FeSi-type osmium monosilicide by rev-vdW-DF2 => ΔEf -0.32 eV atom⁻¹ [expt.: formation enthalpy -65.2 kJ/mol, or -0.338 eV/atom (298 K)]
rutile-type ruthenium dioxide by r²SCAN+D4 => atomic volume 10.4 Å^3/atom [expt.: volume 10.45 Å³/atom (diffraction)]
Au2Tm [I4/mmm] by r²SCAN => length of lattice vector a 3.671 Å, c lattice constant 8.912 Å [expt.: a = 3.648, c = 8.9 Å (MoSi2 type)]
cubic perovskite thallium manganese chloride by rVV10 => elastic stiffness c33 66.8 GPa, elastic stiffness c44 17.1 GPa, elastic stiffness c66 17.1 GPa
SrFe12O19 (strontium hexaferrite) [P6_3/mmc] by r²SCAN => cohesion energy 5.28 eV atom⁻¹
LiZnN (lithium zinc nitride) [F-43m] by LDA => atomic volume 9.1 Å^3/atom [expt.: volume 9.67 Å³/atom (diffraction)]
zinc-blende AlP [F-43m] by rev-vdW-DF2 => length of lattice vector a 5.492 Å [expt.: a = 5.451 Å (sphalerite, 298 K)]
K2CrO4 [Pnma] by HSEsol => ion-clamped dielectric constant 2.64
brownmillerite-type dicalcium ferrite by PBE0 => ΔEf -2.38 eV atom⁻¹ [expt.: formation enthalpy -511.3 kcal/mol (298 K)]
chalcopyrite silver aluminum selenide [I-42d] by vdW-DF-cx => ΔEf -0.56 eV atom⁻¹
Co3S4 (tricobalt tetrasulfide) [Fd-3m] by MS2 => length of lattice vector a 9.521 Å [expt.: a = 9.42 Å (H1_1 (spinel type), diffraction)]
Ca10Ge16B6O51 [Pba2] by optB88-vdW => ΔEf -2.43 eV atom⁻¹
Heusler Pd2LiGe [Fm-3m] by r²SCAN+D4 => length of lattice vector a 6.007 Å [expt.: a = 6.01 Å (Heusler (L2_1A type), X-ray diffraction)]
MnNa2Ge2Se6 [I4/mcm] by PBEsol => μ_spin(Mn) 4.04 μ_B
alpha-tin monoxide [P4/nmm] by B3LYP (remark: it relaxed far from the starting structure) => calculated electronic band gap 3.56 eV [expt.: band gap 0.7 eV (indirect, approximate)]
SbF3 (antimony trifluoride) [Ama2] by r²SCAN+D3 => ΔEf -2.49 eV atom⁻¹ [expt.: formation enthalpy -915.5 kJ/mol (orthorhombic, 298 K)]
rock-salt HfC [Fm-3m] by r²SCAN => ΔEf -1.10 eV atom⁻¹ [expt.: formation enthalpy -55 kcal/mol, or -1.19 eV/atom (cubic face-centered)]
rock-salt CaSe [Fm-3m] by r²SCAN+D3 => length of lattice vector a 5.896 Å [expt.: a = 5.912 Å (NaCl type)]
SrIn2O4 [Pnma] by SCAN => length of lattice vector a 9.825 Å, lattice constant b 3.271 Å, c lattice constant 11.504 Å [expt.: a = 9.809, b = 3.265, c = 11.449 Å (diffraction, on the paper's own axes)]
AlB2-type vanadium diboride [P6/mmm] by r²SCAN+D3 => elastic stiffness c33 531 GPa, elastic stiffness c44 248 GPa, elastic stiffness c66 308 GPa
EuK2SiSe5 [P2_1/c] by HSE06+D3 => μ_spin(Eu) 6.91 μ_B
C15 Bi2Cs by PBEsol => longitudinal elastic wave velocity 2.40 km/s, transverse acoustic velocity 1.20 km/s, θD 120 K [expt.: Debye temperature 123 K (single crystal, calorimetric, low-temperature specific heat)]
Fe2P (diiron phosphide) [P-62m] by PBE+U => bulk modulus 80 GPa [expt.: bulk modulus 165 GPa (powder)]
Ba3ZnSb2O9 [P63/mmc] by r²SCAN+rVV10 => static εr 18.4 [expt.: static permittivity 13 (ceramic, at 7.7 GHz)]